MgZn5Se6 in Cm, monoclinic
functional: MACE-MPA-0 (machine-learned potential)
shear modulus (Hill average): 23.05 GPa
Young's modulus (Hill average): 60.63 GPa

YSc2AlN4 in R3m, rhombohedral
functional: PET-OMAD-S (machine-learned potential)
shear modulus (Hill average): 126.6 GPa
Young's modulus (Hill average): 312.4 GPa
elastic constant C11: 373.7 GPa
elastic constant C12: 120.6 GPa
elastic constant C13: 90.59 GPa
elastic constant C33: 410.9 GPa

NbMoCo2Si2 in Pmn2_1, orthorhombic
functional: MACE-MPA-0 (machine-learned potential)
shear modulus (Hill average): 116.1 GPa
Young's modulus (Hill average): 300.7 GPa
Poisson's ratio (Hill average): 0.295
longitudinal speed of sound in a polycrystal: 7.168 km/s
transverse speed of sound in a polycrystal: 3.864 km/s
elastic Debye temperature: 547.3 K

GaAlPSb in Pmm2, orthorhombic
functional: r²SCAN+D3(BJ)
shear modulus (Hill average): 42.06 GPa
Young's modulus (Hill average): 105.6 GPa
Poisson's ratio (Hill average): 0.255
Vickers hardness (empirical estimate): 6.351 GPa
longitudinal speed of sound in a polycrystal: 5.465 km/s

HfZrNbN3 in Imm2, orthorhombic
functional: PET-MAD-S 1.6 (machine-learned potential)
shear modulus (Hill average): 98.79 GPa
Young's modulus (Hill average): 259.4 GPa
Poisson's ratio (Hill average): 0.313
longitudinal speed of sound in a polycrystal: 6.118 km/s
transverse speed of sound in a polycrystal: 3.193 km/s
elastic Debye temperature: 470.4 K

Nb2CoFeS2 in Pm, monoclinic
functional: PET-OMat-S (machine-learned potential)
shear modulus (Hill average): 34.79 GPa
Young's modulus (Hill average): 96.18 GPa

CsBaI3 in Pm-3m, cubic
functional: PBE
shear modulus (Hill average): 4.41 GPa
Young's modulus (Hill average): 11.69 GPa
elastic constant C11: 27.59 GPa
elastic constant C12: 3.02 GPa
elastic constant C44: 1.84 GPa

NbAlB4 in Pmmm, orthorhombic
functional: MACE-MPA-0 (machine-learned potential)
shear modulus (Hill average): 136.6 GPa
Young's modulus (Hill average): 352.8 GPa

Hg2MgTe3 in P3m1, trigonal
functional: MACE-MPA-0 (machine-learned potential)
shear modulus (Hill average): 13.76 GPa
Young's modulus (Hill average): 36.49 GPa
elastic constant C11: 58.90 GPa
elastic constant C12: 26.85 GPa
elastic constant C13: 20.58 GPa
elastic constant C33: 60.18 GPa

WMo in Cmmm, orthorhombic
functional: MACE-MPA-0 (machine-learned potential)
shear modulus (Hill average): 132.5 GPa
Young's modulus (Hill average): 351.8 GPa
energy relative to the Cmme structure: 5.61 meV/atom
Poisson's ratio (Hill average): 0.327
longitudinal speed of sound in a polycrystal: 5.933 km/s
transverse speed of sound in a polycrystal: 3.007 km/s

Na3F2Cl in C2/m
functional: PBEsol
shear modulus (Hill average): 14.89 GPa
Young's modulus (Hill average): 39.01 GPa
highest zone-centre vibration of the computed cell: 273.5 cm⁻¹
energy relative to the Immm order: -7.650 meV/atom
Poisson's ratio (Hill average): 0.310
longitudinal speed of sound in a polycrystal: 4.634 km/s

Mg2Zn3O5 in Cm, monoclinic
functional: rigid-ion Morse (force field)
shear modulus (Hill average): 34.62 GPa
Young's modulus (Hill average): 95.88 GPa
Poisson's ratio (Hill average): 0.385
longitudinal speed of sound in a polycrystal: 6.371 km/s
transverse speed of sound in a polycrystal: 2.757 km/s
elastic Debye temperature: 406.8 K

ScNiP in F-43m, cubic
functional: LDA
shear modulus (Hill average): 88.41 GPa
Young's modulus (Hill average): 225.0 GPa
elastic constant C11: 274.1 GPa
elastic constant C12: 109.9 GPa
elastic constant C44: 92.89 GPa

Fe2CoMn in R-3m, rhombohedral
functional: MEAM (force field)
shear modulus (Hill average): 53.43 GPa
Young's modulus (Hill average): 145.6 GPa
elastic constant C11: 263.8 GPa
elastic constant C12: 134.5 GPa
elastic constant C13: 121.5 GPa
elastic constant C33: 304.1 GPa

InAlPSb in P-4m2, tetragonal
functional: MACE-MPA-0 (machine-learned potential)
shear modulus (Hill average): 25.68 GPa
Young's modulus (Hill average): 67.12 GPa
elastic constant C11: 96.47 GPa
elastic constant C12: 28.90 GPa
elastic constant C13: 46.74 GPa
elastic constant C33: 84.39 GPa

In4SbAs3 in P-43m, cubic
functional: SevenNet-l3i5 (machine-learned potential)
shear modulus (Hill average): 18.39 GPa
Young's modulus (Hill average): 48.30 GPa
elastic constant C11: 61.82 GPa
elastic constant C12: 33.69 GPa
elastic constant C44: 22.01 GPa
Poisson's ratio (Hill average): 0.313

ScAl3O6 in R32, rhombohedral, R32 site ordering, fraction of unlike pairs = 50%
functional: rigid-ion Morse (force field)
shear modulus (Hill average): 102.7 GPa
Young's modulus (Hill average): 271.6 GPa
highest zone-centre vibration of the computed cell: 906.2 cm⁻¹
energy relative to the R3 order: 27.70 meV/atom
Poisson's ratio (Hill average): 0.322
longitudinal speed of sound in a polycrystal: 9.925 km/s

In3P2As in P3m1, trigonal
functional: PBEsol
shear modulus (Hill average): 29.91 GPa
Young's modulus (Hill average): 77.36 GPa
elastic constant C11: 108.7 GPa
elastic constant C12: 42.61 GPa
elastic constant C13: 35.51 GPa

PbAs2O6 in P-31m, trigonal
functional: PET-OMat-S (machine-learned potential)
shear modulus (Hill average): 55.89 GPa
Young's modulus (Hill average): 144.1 GPa
elastic constant C11: 252.7 GPa
elastic constant C12: 101.5 GPa
elastic constant C13: 56.45 GPa
elastic constant C33: 147.0 GPa

InGa3N3As in P3m1
functional: GFN1-xTB (tight binding)
shear modulus (Hill average): 32.39 GPa
Young's modulus (Hill average): 85.40 GPa
elastic constant C11: 122.2 GPa
elastic constant C12: 52.48 GPa
elastic constant C13: 51.39 GPa
elastic constant C33: 153.9 GPa

AlInGa2O6 in P-3m1, trigonal
functional: MACE-MPA-0 (machine-learned potential)
shear modulus (Hill average): 71.00 GPa
Young's modulus (Hill average): 187.7 GPa
elastic constant C11: 268.4 GPa
elastic constant C12: 174.9 GPa
elastic constant C13: 106.2 GPa
elastic constant C33: 273.3 GPa

MgMnO2 in P3m1, trigonal
functional: PET-OMat-S (machine-learned potential)
remark: not the ground state
shear modulus (Hill average): 36.52 GPa
Young's modulus (Hill average): 98.36 GPa
elastic constant C11: 159.1 GPa
elastic constant C12: 83.69 GPa
elastic constant C13: 83.58 GPa
elastic constant C33: 143.0 GPa

Hf4Si3Ge in Cmmm, orthorhombic
functional: PET-OMAD-S (machine-learned potential)
shear modulus (Hill average): 33.38 GPa
Young's modulus (Hill average): 91.98 GPa

BaF2 (barium fluoride) in P-62m, hexagonal
functional: PET-OMAD-S (machine-learned potential)
shear modulus (Hill average): 25.99 GPa
Young's modulus (Hill average): 68.79 GPa
elastic constant C11: 103.4 GPa
elastic constant C12: 54.00 GPa
elastic constant C13: 42.18 GPa
elastic constant C33: 102.5 GPa
lab value: BaF2 (Fm-3m): shear modulus 25.5 GPa (298 K, ultrasonic pulse superposition), Young's modulus 65.3 GPa (single crystal, in the (111) plane, from single-crystal elastic compliances)

BaSrHf2O6 in Fm-3m, cubic
functional: MACE-MPA-0 (machine-learned potential)
shear modulus (Hill average): 98.66 GPa
Young's modulus (Hill average): 246.1 GPa
elastic constant C11: 316.9 GPa
elastic constant C12: 84.76 GPa
elastic constant C44: 88.50 GPa
Poisson's ratio (Hill average): 0.247

HfW2TiSi8 in Amm2, orthorhombic
functional: MACE-MPA-0 (machine-learned potential)
remark: doubtful: it relaxed to a cell whose proportions differ from the given one's by over 8%
shear modulus (Hill average): 50.00 GPa
Young's modulus (Hill average): 134.0 GPa

SnPbSi6 in P-42m, tetragonal
functional: PBEsol
remark: doubtful
shear modulus (Hill average): 39.15 GPa
Young's modulus (Hill average): 99.09 GPa
elastic constant C11: 108.1 GPa
elastic constant C12: 54.52 GPa
elastic constant C13: 48.70 GPa
elastic constant C33: 114.1 GPa

In4Al4NP7 in Cm, monoclinic
functional: GFN1-xTB (tight binding)
shear modulus (Hill average): 29.04 GPa
Young's modulus (Hill average): 76.28 GPa
Poisson's ratio (Hill average): 0.314
Vickers hardness (empirical estimate): 4.385 GPa
longitudinal speed of sound in a polycrystal: 5.402 km/s
transverse speed of sound in a polycrystal: 2.816 km/s

InAg7O4 in C2/m, monoclinic
functional: MACE-MPA-0 (machine-learned potential)
shear modulus (Hill average): 1.58 GPa
Young's modulus (Hill average): 4.69 GPa
Poisson's ratio (Hill average): 0.481
longitudinal speed of sound in a polycrystal: 2.530 km/s
transverse speed of sound in a polycrystal: 0.483 km/s
elastic Debye temperature: 61.56 K

hexagonal indium nitride
functional: PET-MAD-S 1.6 (machine-learned potential)
shear modulus (Hill average): 54.56 GPa
Young's modulus (Hill average): 144.8 GPa
elastic constant C11: 220.6 GPa
elastic constant C12: 111.5 GPa
elastic constant C13: 91.58 GPa
elastic constant C33: 223.9 GPa
lab value: C12 104 GPa (wurtzite, 300 K); InN (P63mc): C11 225 GPa (film, grazing-incidence inelastic x-ray scattering), C13 108 GPa (film, grazing-incidence inelastic x-ray scattering), C33 265 GPa (film, grazing-incidence inelastic x-ray scattering)

L12 YIn3
functional: PET-OMAD-S (machine-learned potential)
shear modulus (Hill average): 29.70 GPa
Young's modulus (Hill average): 76.44 GPa
elastic constant C11: 92.59 GPa
elastic constant C12: 43.46 GPa
elastic constant C44: 33.71 GPa
Poisson's ratio (Hill average): 0.287

In2PAs in P3m1, trigonal
functional: r2SCAN
shear modulus (Hill average): 30.98 GPa
Young's modulus (Hill average): 79.75 GPa
elastic constant C11: 107.2 GPa
elastic constant C12: 45.33 GPa
elastic constant C13: 33.04 GPa